First-principles data

With r2SCAN+rVV10, we obtain for ordered InAs₀.₇₅P₀.₂₅ (I-42m) a magnetic moment of 0.0 μB per atom.
In the lab, FeGeO3 (C2/c) shows a volume of 11.40 Å³/atom (diffraction). With r2SCAN+U, we obtain for FeGeO₃ clinopyroxene (C2/c) a volume of 11 Å³ per atom.
Calculations on Mg2HgZnSe4 (I-42m) with HSE06 with spin-orbit coupling where it matters, averaged at 300 K, over all directions yield a mean hole mass in HSE06 of 0.93 mₑ.
Calculations on Zr₃TaN₂ (P2₁/m) with r2SCAN yield a density of 8.75 g/cm³, an energy above competing phases of 72 meV/atom, a cohesive energy of 7.04 eV/atom and a states at Fermi level of 0.36 per eV per atom.
With r2SCAN, we obtain for NaGe₂N₃ (Cmc2₁) a formation energy of -0.3 eV per atom.
With RPBE, we obtain for NbTc2As (Fm-3m) an adsorption energy of H by RPBE of -0.63 eV and an adsorption energy of S by RPBE of -2.97 eV.
Calculations on LiNbO3-type ZnSnO₃ (R3c) with the study of doping limits (r2SCAN, against HSE06's band edges) yield a n-type doping limit below the conduction-band bottom of -0.83 eV, a p-type doping limit above the valence-band top of 1.84 eV and a lower doping limit of -0.83 eV.
Calculations on 3R-MoS2 (R3m) (light: sun, lifetime: 1, gap: HSE06, bands: semilocal) with HSE06, with r2SCAN's spin-orbit correction yield a computed band gap in the cell of 1.21 eV.
With the study of doping limits (r2SCAN, against HSE06's band edges), we obtain for CaMg2N2 (P-3m1) a n-type doping limit below the conduction-band bottom of 0.33 eV and a p-type doping limit above the valence-band top of 0.20 eV.
Calculations on Y₄Rh₇As₆(111) surface (Im-3m) with r2SCAN yield a surface energy of 1.2 J/m².
With PBEsol, we obtain for VMoC (P3m1) a magnetic moment of 0.0 μB per atom.
With r2SCAN+rVV10, we obtain for BaTaO₃ (Pm-3m) a bulk modulus of 201 GPa.